DFT results

trigonal LuYO₃ (#156)
functional: DFT (PBEsol)
electron effective mass m*: 0.46 m₀

InSe, freestanding sheet
functional: PBE+D3
electron affinity χ: 4.33 eV

orthorhombic Pt₂GeSi (#31)
functional: DFT (PBE)
density: 12.64 g cm⁻³
mean nearest-neighbour distance: 2.482 Å
unit cell dimension a: 3.653 Å
unit-cell edge length b: 5.806 Å
unit-cell edge length c: 6.078 Å
avg. distance from Pt to its 6 NNs: 2.578 Å

tetragonal MgInNb₆ (#115), superlattice with a 2 + 2 repeat
functional: DFT (PBE)
remark: doubtful: it includes the strain energy of another functional's geometry
formation energy from the elements: 0.15 eV/atom

tetragonal Ca₄P₂O (#139)
functional: DFT (PBEsol)
formation energy from the elements: -1.73 eV/atom

hexagonal InMnO₃ (#194)
functional: DFT (PBEsol)
remark: not the ground state
near-Fermi-level density of states (DOS, window half-width ≈ 0.4 eV): 0.170 states/eV per atom
largest atomic spin magnetic moment: 3.337 μ_B
experiment: InMnO3 (hexagonal manganite, P63cm): ordered moment 3.25 μB (for Mn, 1.5 K, neutron powder diffraction)

tetragonal NaAgSe (#129)
functional: DFT (PBEsol)
average volume per atom: 21.2 Å³ per atom

Nb6IrAu (P-4m2), 2 + 2 superlattice
functional: DFT-LDA
average volume per atom: 16.9 Å³ per atom